Simulation summary

delafossite ScCuO2 (space group R-3m), P = 3 GPa | CHGNet 0.3.0 (machine-learned potential) | volume per atom: 12.7 Å3/atom; vs measured: ScCuO2 (R-3m) at ambient pressure: volume = 12.75 Å³/atom (diffraction)
monoclinic CoCuAl5 (space group Cm), +2.4% uniaxial deformation along [010] | rev-vdW-DF2 | mean density of states in a window of roughly ±0.2 eV centred on EF: 0.379 states/eV per atom
Sn3Ge5S4Se4, two-dimensional (2D) nanosheet, in-plane εxx = εyy = +3% | DFT-HSE06 | theoretical electronic band gap: 1.49 eV
tetragonal BaO2 (space group I4/mmm) | DFT-r2SCAN | volume per atom: 16.6 Å3/atom; vs measured: volume = 16.33 Å³/atom (diffraction)
orthorhombic LaFeO3 (space group Pnma), +2.25% biaxial strain in (010), no Poisson relaxation | DFT-PBEsol | mean density of states in a window of roughly ±0.4 eV centred on EF: 0.550 states/eV per atom | spin polarization near the Fermi level: -56.57 % | maximum local spin moment: 2.805 μ_B | ⟨σ∥⟩ (tension positive): 6.835 GPa; vs measured: unstrained LaFeO3 (orthorhombic perovskite, Pnma): ordered moment = 4.6 μB (for Fe)
HfPbSe2Te2, two-dimensional (2D) nanosheet | DFT-PBE | mean density of states in a window of roughly ±0.2 eV centred on EF: 0.399 states/eV per atom
hexagonal NbMoCo6 (space group P-6m2) | LAK (remark: doubtful) | mean density of states in a window of roughly ±0.2 eV centred on EF: 0.666 states/eV per atom | spin polarization near the Fermi level: -14.40 % | maximum local spin moment: 1.070 μ_B
orthorhombic Fe5Co3 (space group Cmmm), biaxially strained by -1.5% in the (001) plane | DFT-PBE | volume per atom: 11.2 Å3/atom
orthorhombic CoNi2Si6 (space group Immm), biaxially strained by -1% in the (001) plane | DFT-PBEsol | first-shell Si bond distance (max.): 2.326 Å | lattice strain Δd/d0 of the (001) planes: 0.734 %
monoclinic LiAsSe2 (space group C2/m), initially P-1 | PBE+D3 | energy relative to the C2/m phase: 0.00 meV per atom
monoclinic Sn2Si3C5 (space group Cm) | PBE0@PBE | theoretical smallest direct gap: 3.140 eV
monoclinic YSc2AlN4 (space group Cm) | GLLB-SC | theoretical electronic band gap: 1.88 eV
Cs2RbFeF6 (space group Fm-3m) | PBE+U | maximum local spin moment: 4.420 μ_B
orthorhombic MnZnO2 (space group Pmc2_1) | PET-OMat-S (machine-learned potential) | Voigt–Reuss–Hill shear modulus: 33.60 GPa | modulus of elasticity (Hill average): 91.74 GPa
tetragonal Hf2SnSiO8 (space group I-4m2), -2.4% uniaxial deformation along [110] | DFT-r2SCAN | volume per atom: 11.9 Å3/atom
GeSb2S4 (space group R3m), +0.75% biaxial strain in the (0001) plane | DFT-r2SCAN | theoretical smallest direct gap: 0.224 eV